Calculated properties

Pb₅SnS₆ in C2/m, neutral antisite S on the Pb sublattice (S_Pb) (site 1 of 3), supercell size: 36 atoms by DFT (PBEsol) → theoretical largest spacing between adjacent energy levels near the Fermi level 0.214 eV, theoretical HOMO-LUMO gap 0.214 eV
BGe5N8 in P1, far pair by hybrid DFT (HSE06) (remark: doubtful: the moment doesn't fit the electron count, so bands are partly filled on this k-mesh) → theoretical largest spacing between adjacent energy levels near the Fermi level 2.926 eV, theoretical HOMO-LUMO gap 0.000 eV, total spin moment per cell 1 μB, maximum local spin moment 0.519 μB
GeBi₂Te₄ in R3̄m, Cd replacing Bi (Cd_Bi), site fraction 1/8 by r²SCAN+rVV10 → theoretical largest spacing between adjacent energy levels near the Fermi level 0.907 eV, theoretical HOMO-LUMO gap 0.000 eV [measured: undoped GeBi2Te4 (R-3m): band gap 0.18 eV]
WMoS₂Se₂ in Pmn2₁, Cr replacing W (Cr_W), site fraction 1/4 by DD-r²SCANH → theoretical largest spacing between adjacent energy levels near the Fermi level 1.218 eV, theoretical HOMO-LUMO gap 1.218 eV [measured: WMoS2Se2 (alloy, P63/mmc): optical gap 1.74 eV (nanostructure, UV-Vis absorbance)]